Simulation summary

At the vdW-DF2 level, InAl4N3As2 (R3m, no. 160) (constrained to the InGa4N3As2 lattice) shows a density of states within about 0.2 eV of the Fermi energy of 0.127 states/eV per atom. According to DFT-r2SCAN, Hf2Zr2CN3 (Pmmm, no. 47) has a density of states within about 0.2 eV of the Fermi energy of 0.293 states/eV per atom. At the WC level, Sc3Sb2Se (Immm) (-3.6% uniaxial strain along [100]) shows a density of states within about 0.2 eV of the Fermi energy of 0.386 states/eV per atom. According to TM, L12 Fe3Pt (Pm-3m) has a density of states within about 0.2 eV of the Fermi energy of 1.072 states/eV per atom, an average v_F of 3.133 10⁵ m/s, a spin polarization near the Fermi level of -62.81 % and a highest spin magnetic moment among all atomic sites of 2.737 Bohr magnetons. Measurements on it find an ordered moment of 2.7 μB (ordered fcc, for Fe). According to DFT-r2SCAN, LaPdMnGe2 (I-4m2, no. 119) (+1% isotropic strain within the (110) plane) has a density of states within about 0.2 eV of the Fermi energy of 0.312 states/eV per atom, a spin polarization near the Fermi level of 11.52 %, a highest spin magnetic moment among all atomic sites of 4.008 Bohr magnetons, a strain energy per atom of 1.949 meV per atom and a mean in-plane stress σ_∥ (positive = tensile) of 1.615 GPa. At the MS1 level, HfTaGaC (P-3m1, no. 164) shows a density of states within about 0.2 eV of the Fermi energy of 0.278 states/eV per atom. According to DFT-r2SCAN, MgLaCu2 (Fm-3m, no. 225) (+2.4% isotropic strain within the (111) plane) has a density of states within about 0.2 eV of the Fermi energy of 0.711 states/eV per atom, an average v_F of 4.316 10⁵ m/s and a mean in-plane stress σ_∥ (positive = tensile) of 1.477 GPa. At the DFT-r2SCAN level, T′-La2CuO4 (I4/mmm) (+2% biaxial strain in the (001) plane, other dimensions held) shows a density of states within about 0.2 eV of the Fermi energy of 0.114 states/eV per atom, a strain energy per atom of 12.81 meV per atom and a mean in-plane stress σ_∥ (positive = tensile) of 6.838 GPa. At the mBEEF level, ScZrSnN (P63mc) shows a density of states within about 0.2 eV of the Fermi energy of 0.380 states/eV per atom. At the r²SCAN+SOC level, NiAs-type SnCu (+1% isotropic strain within the (0001) plane) shows a density of states within about 0.2 eV of the Fermi energy of 0.321 states/eV per atom, an average v_F of 11.83 10⁵ m/s, a strain energy per atom of 2.061 meV per atom and a mean in-plane stress σ_∥ (positive = tensile) of 1.713 GPa. According to DFT (LDA), ScZn2 (P6/mmm) (-3% biaxial strain in the (0001) plane) has a density of states within about 0.2 eV of the Fermi energy of 0.663 states/eV per atom, an average v_F of 4.636 10⁵ m/s, a strain energy per atom of 21.77 meV per atom and a mean in-plane stress σ_∥ (positive = tensile) of -7.519 GPa. According to DFT-r2SCAN, Sc2RhZn (Fm-3m, no. 225) has a density of states within about 0.2 eV of the Fermi energy of 0.559 states/eV per atom and an average v_F of 5.752 10⁵ m/s. At the DFT-PBEsol level, CaRuCu2 (R3m, no. 160) shows a density of states within about 0.2 eV of the Fermi energy of 0.731 states/eV per atom, an average v_F of 2.389 10⁵ m/s, a Hill-averaged shear modulus G_H of 33.47 GPa, a VRH Young's modulus of 87.66 GPa, an elastic constant C11 of 204.0 GPa and an elastic constant C12 of 85.15 GPa. According to DFT-PBEsol, Cu2IrHg (P4/mmm, no. 123) (constrained to the Cu2IrZn lattice) has a density of states within about 0.2 eV of the Fermi energy of 0.486 states/eV per atom and an average v_F of 5.155 10⁵ m/s. According to vdW-DF3-opt2, SnGe3 (R3m, no. 160) (biaxially strained by +1% in the (0001) plane, cell otherwise fixed) has a density of states within about 0.2 eV of the Fermi energy of 0.085 states/eV per atom. According to DFT-HSE06, WIr4Al5 (P4/mmm, no. 123) has a density of states within about 0.2 eV of the Fermi energy of 0.242 states/eV per atom. According to r²SCAN+SOC, TiNbAu (P4/nmm, no. 129) (at 16 gigapascals) has a density of states within about 0.2 eV of the Fermi energy of 0.822 states/eV per atom. At the HISS level, Ta3Ru (Fm-3m) shows a density of states within about 0.2 eV of the Fermi energy of 0.569 states/eV per atom and an average v_F of 4.901 10⁵ m/s. According to DFT-r2SCAN, HfAgGa2 (P4/mmm, no. 123) (constrained to the NbAgGa2 lattice) has a density of states within about 0.2 eV of the Fermi energy of 0.286 states/eV per atom, a Drude plasma energy ħω_p averaged over directions of 5.599 eV, a basal-plane Drude plasma energy ħω_p of 5.049 eV, a free-carrier plasma energy in the c direction of 6.561 eV, a ρ_0λ averaged over transport directions of 13.52 10⁻¹⁶ Ω m² and a ρ_0λ within the basal plane of 17.42 10⁻¹⁶ Ω m². At the MS2 level, GeSiCSn (P3m1, no. 156) shows a density of states within about 0.2 eV of the Fermi energy of 0.037 states/eV per atom. At the BEEF-vdW level, Ca2Ni (I4/mcm, no. 140) shows a density of states within about 0.2 eV of the Fermi energy of 0.693 states/eV per atom. According to DFT-PBEsol, TaRuCo (P63/mmc, no. 194) (uniaxially strained by +1.5% along [0001]) has a density of states within about 0.2 eV of the Fermi energy of 0.662 states/eV per atom, a strain energy per atom of 3.701 meV per atom and a uniaxial stress (tension positive) of 5.765 GPa. At the DFT-r2SCAN level, ZrS (zirconium monosulfide) (P4/nmm, no. 129) (-1% isotropic strain within the (001) plane) shows a density of states within about 0.2 eV of the Fermi energy of 0.662 states/eV per atom, an average v_F of 4.461 10⁵ m/s, a strain energy per atom of 3.370 meV per atom and a mean in-plane stress σ_∥ (positive = tensile) of -2.805 GPa. At the DFT-HSE06 level, FePt3B2 (Fmm2) (on the lattice of FeNi3B2) shows a density of states within about 0.2 eV of the Fermi energy of 0.290 states/eV per atom, a spin polarization near the Fermi level of -13.60 % and a highest spin magnetic moment among all atomic sites of 2.648 Bohr magnetons. According to HISS+SOC, Sb3AlN3P (P3m1, no. 156) has a density of states within about 0.2 eV of the Fermi energy of 0.053 states/eV per atom. According to DFT-r2SCAN, Zr3W (Pm-3n) has a density of states within about 0.2 eV of the Fermi energy of 1.578 states/eV per atom. According to DFT-r2SCAN, InP (indium(III) phosphide) (Fm-3m, no. 225) (constrained to the ScP lattice) has a density of states within about 0.2 eV of the Fermi energy of 0.443 states/eV per atom and an average v_F of 7.445 10⁵ m/s. At the r²SCAN+SOC level, ScCu3 (Fm-3m, no. 225) shows a density of states within about 0.2 eV of the Fermi energy of 0.592 states/eV per atom and an average v_F of 5.473 10⁵ m/s. At the TM level, TiTaAgC (R3m, no. 160) shows a density of states within about 0.2 eV of the Fermi energy of 0.463 states/eV per atom and an average v_F of 2.038 10⁵ m/s. According to r²SCAN+rVV10, Rb2CrF4 (I4/mmm, no. 139) has a density of states within about 0.2 eV of the Fermi energy of 0.115 states/eV per atom, a spin polarization near the Fermi level of 100 % and a highest spin magnetic moment among all atomic sites of 3.343 Bohr magnetons. According to DFT-r2SCAN, hcp titanium (+2% uniaxial deformation along [0001], cell otherwise fixed) has a density of states within about 0.2 eV of the Fermi energy of 0.961 states/eV per atom, an average v_F of 3.002 10⁵ m/s, a Drude plasma energy ħω_p averaged over directions of 3.763 eV, a basal-plane Drude plasma energy ħω_p of 3.662 eV, a free-carrier plasma energy in the c direction of 3.958 eV and a ρ_0λ averaged over transport directions of 12.48 10⁻¹⁶ Ω m². When unstrained Ti (P63/mmc) is measured, the plasma energy is 2.52 eV (Drude fit by eye to infrared optical constants). According to WC, Hf2WN (Immm, no. 71) has a density of states within about 0.2 eV of the Fermi energy of 0.571 states/eV per atom and an average v_F of 3.267 10⁵ m/s.